First-principles data

crystal; space group; system; method; result; measured
uranium dioxide; Pnma; -; r2SCAN meta-GGA; "maximum on-site magnetic moment 1.63 μB; magnetic polarization J 0.60 T; energy of the lowest non-ferromagnetic order relative to the ferromagnetic state 14 meV per magnetic atom"; UO2 (fluorite, Fm-3m): ordered moment 1.74 μB (for U, 5 K)
SrSbO2I; Cmcm; -; HSE06 hybrid DFT; volume 22.4 Å³ per atom; -
sodium hydroxide; P2_13; -; DFT (PBE); "crystallographic density D_x 1.75 g/cm3; signed distance to the hull of all other phases (positive above) 39 meV atom⁻¹; atomization energy per atom 3.44 eV atom⁻¹"; NaOH (Cmcm): density 2.03 g/cm³, cohesive energy 999.75 kJ/mol (298 K)
LiRuO3; R32; transition: Néel; PBE linear response, mean field; T_N^MFA (linear response) 785 K; -